Simulation summary

| compound | symmetry | system | method | remark | longitudinal sound velocity v$_l$ (polycrystalline) [km/s] | transverse elastic wave velocity in the polycrystal [km/s] | elastic-constant Debye temperature T$_D$ [K] | experiment |
|---|---|---|---|---|---|---|---|---|
| Cs$_2$NpCl$_6$ | Fm$\bar{3}$m | - | MACE-MPA-0+D3(BJ) (machine-learned potential) | - | 2.150 | 1.239 | 127.3 | - |
| Fe | Fm-3m | - | MACE-MPA-0 (machine-learned potential) | - | 4.271 | 2.897 | 432.5 | Fe (Im-3m): longitudinal speed of sound = 5950 m/s (298 K, electrolytic iron), transverse speed of sound = 3.2 km/s (isotropic average); Fe (phase not stated): Debye temperature = 470 K (low-temperature limit, approximate) |
| NiLu$_2$S$_4$ | Fd$\bar{3}$m | - | PET-OMat-S (machine-learned potential) | not the ground state | 3.816 | 1.641 | 196.8 | - |
| MnIn | P4/mmm | - | r2SCAN meta-GGA | - | 3.635 | 2.151 | 268.4 | - |
| W$_2$Mo$_5$Co | Pmmm | - | DFT (PBEsol) | - | 5.835 | 3.001 | 407.1 | - |
| Ni$_7$Cd | Fm$\bar{3}$m | cell parameters taken from Ni$_7$Zn | r2SCAN meta-GGA | doubtful | 6.332 | 3.215 | 486.0 | - |
| ordered In$_{0.75}$Ga$_{0.25}$As$_{0.75}$Sb$_{0.25}$ | Amm2 | - | HSE06 hybrid DFT | - | 4.208 | 2.368 | 256.5 | - |
| Co2NiPtAl4 | Pmm2 | - | DFT (PBEsol) | - | 5.728 | 2.736 | 397.4 | - |
| Ru$_2$CoSi | F$\bar{4}$3m | - | HSE06 hybrid DFT | doubtful: the cell is unstable against strain in DFT | 6.064 | 2.991 | 425.0 | - |
| MnRh$_2$Ga | Fm$\bar{3}$m | - | MACE-MPA-0 (machine-learned potential) | - | 5.513 | 2.844 | 393.4 | - |
| fcc Ti | - | - | CHGNet 0.3.0 (machine-learned potential) | - | 4.481 | 1.152 | 151.0 | Ti (P63/mmc): longitudinal speed of sound = 6130 m/s (293 K), transverse speed of sound = 3.125 km/s (polycrystal, 295 K); Ti (hexagonal, P63/mmc): Debye temperature = 426 K (approximate) |
| ordered AlP$_{0.5}$As$_{0.5}$ | Pmn2$_1$ | - | DFT (PBEsol) | - | 6.607 | 3.651 | 434.6 | - |